Simulation summary

With WC, we obtain for Ti2Pt2GeSi (R3m) a computed minimum direct energy gap of 1.169 eV.
With HSE06, we obtain for AgAuZnSiSe4 (#82) a computed minimum direct energy gap of 1.005 eV.
Calculations on K2InH5 (#123) with HISS yield a computed minimum direct energy gap of 2.862 eV, a hole eff. mass (directional harmonic avg.) of 0.746 m₀, an isotropic shear modulus μ (Hill approximation) of 10.15 GPa, a Hill Young's modulus EH of 25.49 GPa, an elastic stiffness constant C11 of 34.18 GPa and an elastic stiffness constant C12 of 1.44 GPa.
Calculations on SrBePH (#156) (cell parameters taken from CaBePH) with HSE06 yield a computed minimum direct energy gap of 3.170 eV.
As measured, GaTe0.5Se0.5 (alloy, monoclinic, C2/m) has a band gap of 1.8 eV (nanostructure, photoluminescence). Calculations on ordered GaTe0.5Se0.5 (#160) (+3% (0001) biaxial strain) with HSE06+D3 yield a computed minimum direct energy gap of 0.825 eV, an E_strained − E_unstrained of 14.61 meV per atom and an average in-plane normal stress (+ tensile, − compressive) of 2.740 GPa.
With v2-sregTM, we obtain for Ge5SSe3Te (R3m) (+1% biaxial strain in the (0001) plane) a computed minimum direct energy gap of 0.677 eV.
With PBEsol0, we obtain for ordered BeCd0.25Zn0.75Se2 (#156) a computed minimum direct energy gap of 3.127 eV.
With HSE06, we obtain for sodium hydrosulfide (#87) (+2.4% (001) biaxial strain) a computed minimum direct energy gap of 3.869 eV.
With LDA, we obtain for BaSnS3 (#167) a computed minimum direct energy gap of 0.359 eV.
Calculations on Li2HgSnSeTe3 (#8) with DD-r2SCANH yield a computed minimum direct energy gap of 1.467 eV.
Calculations on ordered Mg0.5Cd0.25Zn0.25Te (#82) with r2SCAN yield a computed minimum direct energy gap of 2.243 eV.
With HISS, we obtain for M-type LuTaO4 (C2/c) (-1.5% uniaxial strain along [001], other dimensions held) a computed minimum direct energy gap of 6.703 eV.
With rev-vdW-DF2, we obtain for ScAgTe2 (#115) a computed minimum direct energy gap of 1.833 eV.
Calculations on RbSnInBr4Cl2 (#5) (-0.8% (001) biaxial strain) with r2SCANh yield a computed minimum direct energy gap of 3.376 eV.
With HSE06, we obtain for Pb4CdSTe4 (#166) a computed minimum direct energy gap of 1.009 eV.
In the lab, AlAs (F-43m) shows a smallest direct gap of 3.0 eV (approximate). Calculations on AlAs (P42/mnm) with HSE06 yield a computed minimum direct energy gap of 2.295 eV.